Crystal & Symmetry & System & Theory & Remark & Result & experiment \\
\hline
BaNiC2 & P4/nmm & - & GGA-PBEsol & - & enthalpy of formation 0.00 eV/atom & - \\
BeCo$_2$Mo$_2$Si & #63 & - & r²SCAN & - & enthalpy of formation -0.32 eV/atom & - \\
SrGeN$_2$ & #122 & - & GGA-PBEsol & - & shallow-donor binding energy in the hydrogenic effective-mass approximation 19.7 meV; effective Bohr radius of a hydrogenic donor 24.0 Å; static permittivity ε$_s$ in the screened Coulomb potential of a point charge 15.2 & - \\
SrLi$_2$Br$_4$ & #74 & (110) slab & r²SCAN & - & surface energy γ 0.17 J/m2 & - \\
V$_2$Se$_9$ & #15 & - & r2SCAN+rVV10 & - & mean atomic volume 24.6 Å³/atom & - \\
YBO3 & R-3c & (10-17) surface & r²SCAN & - & surface energy γ 1.11 J/m2 & - \\
Ni$_4$B$_3$ & #14 & (001) slab, non-spin-polarized & r²SCAN & - & surface energy γ 2.13 J/m2 & - \\
La2O3 & R-3c & (01-12) surface & r2SCAN+rVV10 & - & ionization energy 3.98 eV & - \\
SnCd$_{30}$Se$_{22}$S$_{10}$ & #8 & Ag$_\text{i}$ & r2SCAN+rVV10 & may include the filling of a band & E$_{bind}$ (single Ag interstitial) 0.11 eV & - \\
BaLiP & #194 & (0001) slab & r²SCAN & - & surface energy γ 0.70 J/m2 & - \\
TcMo$_{11}$Zr$_5$SbO$_{48}$ & #8 & - & HSE & - & calculated minimum direct energy gap 2.38 eV; calculated band gap in the presence of spin-orbit coupling 2.36 eV & - \\
Ba$_4$KO$_4$ & #87 & - & r²SCAN & the magnetic order is undecided & magnetic moment per atom 0.11 μB per atom & - \\
Mg$_{17}$Si$_{12}$ & #217 & - & r²SCAN & - & shear modulus μ 7 GPa; Young modulus 20 GPa & - \\
AcSi$_3$ & #166 & (01-15) slab & r²SCAN & - & workfunction 3.66 eV & - \\
Ag$_2$MoO$_4$ (silver(I) molybdate) & #62 & - & HSE & - & calculated energy band gap 3.09 eV & Ag2MoO4 (Fd-3m): optical gap 3.38 eV (the highest of five samples, the lowest being 3.30 eV, at an unstated temperature, by diffuse reflectance, on a powder) \\
Os$_2$TaZr & #225 & - & r2SCAN+rVV10 & - & K$_0$ 265 GPa & - \\
AuPd$_7$ & #225 & - & r²SCAN & - & mean atomic volume 15.3 Å³/atom & - \\
Ra4Sb3 & I-43d & - & GGA-PBEsol & - & density ρ 7.03 g cm⁻³; E$_{compound}$ − E$_{competing}$ phases 32 meV/atom; total density of states (TDOS) at E$_F$ 1.29 per eV per atom & - \\
AlRbTe$_2$ & #15 & - & the study of doping limits (r2SCAN+rVV10, against HSE06's band edges) & - & n-type doping limit below the CBM 0.57 eV & - \\
BaSO$_4$ (barium sulfate) & #141 & - & HSE & - & calculated minimum direct energy gap 7.74 eV & - \\
Ti$_3$Si & #194 & - & r²SCAN & - & density ρ 4.61 g cm⁻³; E$_{compound}$ − E$_{competing}$ phases 59 meV/atom; E$_{coh}$ 5.16 eV/atom; total density of states (TDOS) at E$_F$ 0.82 per eV per atom & - \\
Pt3In2 & Pmma & - & r²SCAN & - & mean atomic volume 18.5 Å³/atom & - \\
Bi$_4$Pb$_3$Pd$_3$ & #148 & non-spin-polarized & r2SCAN+rVV10 & - & mean atomic volume 26.5 Å³/atom & - \\
GaRh$_2$Mg & #123 & (102) slab & r²SCAN & - & workfunction 4.46 eV & - \\
SnNbTiHfB$_5$ & #187 & - & r²SCAN & - & enthalpy of formation -0.83 eV/atom & - \\
Al$_5$As$_3$S$_3$ & #7 & - & r2SCAN+rVV10 & - & density ρ 3.05 g cm⁻³; E$_{compound}$ − E$_{competing}$ phases 28 meV/atom; E$_{coh}$ 4.25 eV/atom & - \\
Na4Mn11O24 & P1 & - & r2SCAN+U & - & enthalpy of formation -1.86 eV/atom & - \\
AlB2-type titanium diboride & - & H$_\text{i}$ & revTPSS & - & change in total cell magnetisation on addition of one hydrogen atom 0.00 Bohr magnetons & - \\
Ir$_5$Si$_4$ & #2 & - & r²SCAN & - & mean atomic volume 14.6 Å³/atom & - \\
VSn$_2$La$_{12}$NaO$_{24}$ & #146 & - & HSE & - & calculated energy band gap 1.77 eV & - \\
CsRb2VSe3S & Cmc21 & - & r2SCAN+rVV10 & - & K$_0$ 19 GPa & - \\
Sm$_2$Ti$_2$O$_7$ (samarium dititanate) & #227 & - & r²SCAN & - & shear modulus μ 107 GPa; Young modulus 274 GPa & - \\